DFT results

| formula | space group | system | method | remark | result | experimental value |
|---|---|---|---|---|---|---|
| MnNbSe5 | P21/m, no. 11 | - | r²SCAN+rVV10 | not the ground state | density of states within about 0.4 eV of the Fermi level 0.304 states/eV per atom; spin polarisation near the Fermi level 59.77 %; largest spin moment on one atom 3.736 μB | - |
| Co4NiS8V | R3m, no. 160 | - | PBEsol | - | density of states within about 0.4 eV of the Fermi level 0.515 states/eV per atom; spin polarisation near the Fermi level -6.22 %; largest spin moment on one atom 0.627 μB | - |
| S2SeSn6Te3 | Pmmm, no. 47 | constrained to the Pb6S2SeTe3 lattice | r²SCAN | - | density of states within about 0.4 eV of the Fermi level 0.074 states/eV per atom | - |
| holmium monoselenide | I4/mmm, no. 139 | uniaxial strain ∥ [100]: +3%, transverse dimensions constant | LDA | - | density of states within about 0.4 eV of the Fermi level 4.851 states/eV per atom; largest spin moment on one atom 3.392 μB | - |
| bcc iron | - | up-up-down spin configuration | MS-B86bl | - | density of states within about 0.4 eV of the Fermi level 1.032 states/eV per atom; spin polarisation near the Fermi level 11.37 %; largest spin moment on one atom 2.199 μB; energy relative to the parallel start 99.58 meV per Fe atom | Fe (bcc, Im-3m): ordered moment 2.2 μB (for Fe, 0 K, neutron diffraction) |
| Mo2Nb2SeTe7 | P3m1, no. 156 | - | LDA | - | density of states within about 0.4 eV of the Fermi level 0.502 states/eV per atom | - |
| Ca2Cu2BiSb | P-4m2 | - | r²SCAN | - | density of states within about 0.4 eV of the Fermi level 0.051 states/eV per atom; shear modulus (Hill average) 34.82 GPa; Young's modulus (Hill average) 86.80 GPa; elastic constant C11 101.7 GPa; elastic constant C12 40.74 GPa; elastic constant C13 28.70 GPa | - |
| Fe5S8V | Pm, no. 6 | at a pressure of 10 GPa | optB88-vdW | - | density of states within about 0.4 eV of the Fermi level 0.661 states/eV per atom | - |
| GeN2V3 | P63/mmc, no. 194 | - | SOGGA11 | - | density of states within about 0.4 eV of the Fermi level 0.927 states/eV per atom | - |
| Al3InLa4Zn4 | Pm, no. 6 | uniaxial strain ∥ [100]: -0.75% | HSE06 | - | density of states within about 0.4 eV of the Fermi level 0.440 states/eV per atom; energy relative to the unstrained cell 0.359 meV/atom; uniaxial stress, positive in tension -0.689 GPa | - |
| Mn3NiPt4 | Cmmm, no. 65 | - | r²SCAN | - | density of states within about 0.4 eV of the Fermi level 0.558 states/eV per atom; largest spin moment on one atom 3.898 μB | - |
| Mn5O13Sr5 | P4/m, no. 83 | - | PBEsol | not the ground state | density of states within about 0.4 eV of the Fermi level 0.116 states/eV per atom; spin polarisation near the Fermi level 70.33 %; largest spin moment on one atom 3.147 μB | - |
| Se3SnTe5Ti3 | P3m1, no. 156 | constrained to the Ti3VSe3Te5 lattice | LDA | - | density of states within about 0.4 eV of the Fermi level 0.685 states/eV per atom | - |
| MnPd4Sc5 | P4/mmm, no. 123 | ferromagnetic | WC | - | density of states within about 0.4 eV of the Fermi level 0.798 states/eV per atom; spin polarisation near the Fermi level -26.11 % | - |
| AsSb2Te | R-3m, no. 166 | - | PBEsol+SOC | - | density of states within about 0.4 eV of the Fermi level 0.542 states/eV per atom | - |
| Pd12Ta2V | I4/m, no. 87 | - | PBEsol | - | density of states within about 0.4 eV of the Fermi level 0.872 states/eV per atom | - |
| lanthanum cuprate | Cmce, no. 64 | - | LDA (VWN) | - | density of states within about 0.4 eV of the Fermi level 0.157 states/eV per atom | - |
| Mo3Ni2O8 | P63mc, no. 186 | - | MS-PBEl | doubtful: a label or description may not fit the structure that was computed | density of states within about 0.4 eV of the Fermi level 0.267 states/eV per atom; spin polarisation near the Fermi level -59.59 %; largest spin moment on one atom 1.643 μB | ordered moment 1.1 μB (hexagonal, polar honeycomb M2Mo3O8 type, single crystal, for Ni, 2 K, single-crystal neutron diffraction) |
| Fe3Ta2Zr | P4/mmm, no. 123 | ferromagnetic | PBEsol | - | density of states within about 0.4 eV of the Fermi level 0.817 states/eV per atom; spin polarisation near the Fermi level 46.09 %; largest spin moment on one atom 0.890 μB | - |
| silicon | Pm-3m, no. 221 | initially R-3m | r²SCAN+rVV10 | - | density of states within about 0.4 eV of the Fermi level 0.417 states/eV per atom; energy relative to the Pm-3m structure 2.44 meV/atom | - |
| vanadium(III) oxyfluoride | P41212, no. 92 | - | WC | - | density of states within about 0.4 eV of the Fermi level 0.670 states/eV per atom; spin polarisation near the Fermi level 100 %; largest spin moment on one atom 1.496 μB | - |
| Fe7Re6 | R-3m, no. 166 | - | r²SCAN | - | density of states within about 0.4 eV of the Fermi level 0.960 states/eV per atom; spin polarisation near the Fermi level 12.61 %; largest spin moment on one atom 2.416 μB | - |
| AgHfPd6 | Cmmm, no. 65 | P4/mmm-type ordering | r²SCAN | - | density of states within about 0.4 eV of the Fermi level 0.760 states/eV per atom | - |
| As2BaCrCu | I-4m2, no. 119 | up-up-down spin configuration | TM | - | density of states within about 0.4 eV of the Fermi level 0.699 states/eV per atom; spin polarisation near the Fermi level 7.31 %; largest spin moment on one atom 2.699 μB; energy relative to the parallel start 239.6 meV per Cr atom | - |
| C10Br22 | P-1 | -0.8% biaxial strain in the (100) plane | PBEsol+D3 | - | density of states within about 0.4 eV of the Fermi level 0.161 states/eV per atom | - |
| Cu4Pd8Sc3Y | Immm, no. 71 | - | vdW-DF3-opt2 | - | density of states within about 0.4 eV of the Fermi level 0.323 states/eV per atom | - |
| Ir4MoNi2W5 | Cm, no. 8 | ε_biax = +2.4% in the (001) plane | r²SCAN | - | density of states within about 0.4 eV of the Fermi level 0.741 states/eV per atom; mean in-plane stress, positive in tension 9.395 GPa | - |
| Nb3S6Sn | P6322, no. 182 | - | BEEF-vdW | - | density of states within about 0.4 eV of the Fermi level 0.369 states/eV per atom | - |
| Co3Pu | R-3m, no. 166 | - | WC | doubtful | density of states within about 0.4 eV of the Fermi level 2.006 states/eV per atom; spin polarisation near the Fermi level 70.45 %; largest spin moment on one atom 4.664 μB | - |
| Al2Co8TaW | P3m1, no. 156 | - | LDA | - | density of states within about 0.4 eV of the Fermi level 1.294 states/eV per atom; spin polarisation near the Fermi level -4.69 %; largest spin moment on one atom 0.503 μB | - |
| Al2Fe9Ga | P-3m1, no. 164 | - | r²SCAN | - | density of states within about 0.4 eV of the Fermi level 0.454 states/eV per atom; spin polarisation near the Fermi level -45.85 %; largest spin moment on one atom 2.579 μB | - |
| tantalum trisulfide | P21/m, no. 11 | - | rVV10 | doubtful | density of states within about 0.4 eV of the Fermi level 0.248 states/eV per atom | - |